monoclinic Li7CuFe2O10 [C2, monoclinic] was studied in DFT-r2SCAN, where its D_calc equals 3.90 g cm⁻³, its formation energy with respect to competing phases equals 29 meV/atom and its cohesive energy equals 4.37 eV per atom.
MnSc2O4 [Fd-3m] (double counting: following, kelvin: 600) was studied in PBEsol+DMFT at 600 K, where its magnetic-ion contribution to the states at the poorer edge of the DMFT gap (0 if there is no gap or a wide band sets it) equals 0.0 % and its DMFT average long-lived local moment per Mn atom equals 4.8 μ_B.
orthorhombic BaBiF6 [Cmme, orthorhombic] was studied in DFT-r2SCAN, where its cell volume per atom equals 16.1 Å³/atom.
hexagonal NiHf2Te2 [P63/mmc, hexagonal] was studied in r2SCAN+rVV10, where its formation energy equals -0.43 eV per atom.
monoclinic CsGeBrCl2 [Cm, monoclinic] was studied in r2SCAN+rVV10, where its formation energy equals -1.47 eV per atom.
Within DFT-r2SCAN, tetragonal KPt3P [P4/nmm, tetragonal] is found to have a net magnetic moment μ of 0.00 μB/atom.
Within DFT-r2SCAN, BaTe2O7 [Imma] is found to have a net magnetic moment μ of 0.00 μB/atom.
orthorhombic Ru4Pt4Sb [Cmmm, orthorhombic] (compare: mixture) was studied in LDA against the same mixture, where its ΔE_LDA vs. competing-phase mixture equals 45 meV/atom.
hexagonal Hf9Nb3Re2 [P63/mmc, hexagonal] was studied in DFT-r2SCAN, where its cell volume per atom equals 20.6 Å³/atom.
Within DFT-r2SCAN, Cs2NaAsO4 [P21/m] is found to have a net magnetic moment μ of 0.00 μB/atom.
(PH3S)(PH3Se) [P-1] was studied in r2SCAN+D4, where its cell volume per atom equals 15.3 Å³/atom.
Within AFQMC on cohesion (against r2SCAN), rhombohedral magnesium cyanamide [R-3m, rhombohedral] is found to have a ΔE_coh (AFQMC − DFT) of -0.08 eV per atom.
When As (R-3m) is measured, the volume is 21.53 Å³/atom (diffraction). Within DFT-PBE, gray As [R-3m] is found to have a cell volume per atom of 22.7 Å³/atom.
Within r2SCANh, Y2(BO3)Cl3 [P-62m] is found to have a cell volume per atom of 14.9 Å³/atom.
In experiments on FeCu (alloy, Fm-3m), the saturation moment per atom is 1.162 μB (0 K, saturation magnetization). tetragonal FeCu [P4/mmm, tetragonal] was studied in DFT-r2SCAN, where its net magnetic moment μ equals 1.45 μB/atom.
hexagonal Al(HF2)3 [P6322, hexagonal] was studied in DFT-PBE, where its cell volume per atom equals 12.2 Å³/atom.
Within r2SCAN+rVV10, Tl2Cu3Pd2PtO8 [C2/c] is found to have a maximum altermagnetic splitting ΔE_max of 0.34 eV, an average altermagnetic (AM) splitting of opposite-spin bands of 0.061 eV and an altermagnetic (AM) stabilisation energy ΔE = min(E_non-AM) − min(EAM) of -4.7 meV per magnetic atom.
Fe3O4 [I41/amd] was studied in r2SCAN+U, where its energy of the lowest non-ferromagnetic order relative to the ferromagnetic state equals -104 meV per magnetic atom.
monoclinic cesium tin triiodide [C2/m, monoclinic] was studied in r2SCAN+rVV10, where its calculated band-gap energy equals 2.21 eV.
Within r2SCAN+U, tetragonal Co2O(PO4) [I41/amd, tetragonal] is found to have a formation energy of -1.81 eV per atom.
Within r2SCAN+rVV10, cubic Sc3PS3 [Pm-3m, cubic] is found to have a D_calc of 3.12 g cm⁻³, a cohesive energy of 5.59 eV per atom and a N(EF) of 0.043 per eV per atom.
Within DFT-PBE, orthorhombic La2Zn7 [Cmcm, orthorhombic] is found to have a cell volume per atom of 19.7 Å³/atom.
rhombohedral Ba3LaFe4O12 [R-3, rhombohedral] was studied in DFT-r2SCAN, where its calculated band-gap energy equals 0.37 eV.
Within r2SCAN+U, monoclinic Li4Cr3O8 [C2, monoclinic] is found to have a formation energy of -2.15 eV per atom.